{"formula": "ordered Ga1.5Al0.5O3", "sg": "P21/m", "xc": "r2SCAN meta-GGA", "net spin moment [Bohr magnetons per atom]": 0.00}
{"formula": "Ti4CrC5", "sg": "I4/m", "xc": "r2SCAN meta-GGA", "net spin moment [Bohr magnetons per atom]": 0.00}
{"formula": "Mn3IrAl", "sg": "P212121", "xc": "r2SCAN meta-GGA", "maximum magnetic moment on an individual atom [μB]": 3.84, "magnetization [T]": 0.00, "modulus of the electron spin polarization P(EF) [%]": 0.00, "energy change from FM to the most stable non-FM ordering [meV per magnetic atom]": -160}
{"formula": "MgNiH3", "sg": "Pm-3m", "xc": "r2SCAN meta-GGA", "calculated Eg [eV]": 0.00}
{"formula": "AlPO4", "sg": "P6422", "experimental value": "AlPO4 (P3121): volume = 12.86 Å³/atom (diffraction)", "xc": "r2SCAN meta-GGA", "atomic volume [Å³/atom]": 14.2}
{"formula": "Nd2Cu2O5", "sg": "Pbam", "xc": "r2SCAN meta-GGA", "elastic shear modulus [GPa]": 62, "tensile modulus [GPa]": 163}
{"formula": "SrCaSi2F12", "sg": "R-3", "xc": "r2SCAN meta-GGA", "net spin moment [Bohr magnetons per atom]": 0.00}
{"formula": "Er2Ga3N5", "sg": "Pmn21", "case": "no spin", "xc": "r2SCAN meta-GGA", "ρ_calc [g/cm^3]": 8.14}